NbTa3C4 in #139
functional: PBEsol
density of states within about 0.2 eV of the Fermi level: 0.326 states/eV per atom
shear modulus (Hill average): 235.2 GPa
Young's modulus (Hill average): 573.2 GPa
elastic constant C11: 789.3 GPa
elastic constant C12: 106.9 GPa
elastic constant C13: 121.1 GPa

2H-SnS2, at 6 GPa
functional: PBE+D3(BJ)
change in volume: -11.41 %

CuAu-ordered GaInP2 in #115, -2% biaxial strain in the (001) plane
functional: PBEsol
hole mass (harmonic mean over directions): 0.165 m_e
shear modulus (Hill average): 40.09 GPa
Young's modulus (Hill average): 103.3 GPa
elastic constant C11: 145.2 GPa
elastic constant C12: 35.35 GPa

Al3NP2 in #156, +0.8% biaxial strain in the (11-20) plane
functional: r²SCAN
volume: 17.0 Å³/atom

AlB2-type ZrB2
functional: PBE
lowest optical phonon at the zone centre (negative if imaginary): 447.8 cm⁻¹

cubic BP, +1.6% uniaxial strain along [001]
functional: PBE0@PBE
theoretical band gap: 2.45 eV
observed: unstrained BP (F-43m): band gap 2.0 eV (300 K)

YScP2O8 in I-4m2
functional: PBEsol
hole mass (harmonic mean over directions): 2.642 m_e
shear modulus (Hill average): 71.22 GPa
Young's modulus (Hill average): 185.0 GPa
highest zone-centre vibration of the computed cell: 1076 cm⁻¹
energy of mixing from YPO4 and ScPO4 in the I41/amd structure: 18.15 meV/atom
Poisson's ratio (Hill average): 0.299

B1 LaS, +3% biaxial strain in the (001) plane
functional: PBE+D3(BJ)
volume: 25.9 Å³/atom
observed: unstrained LaS (Fm-3m): volume 24.24 Å³/atom (diffraction)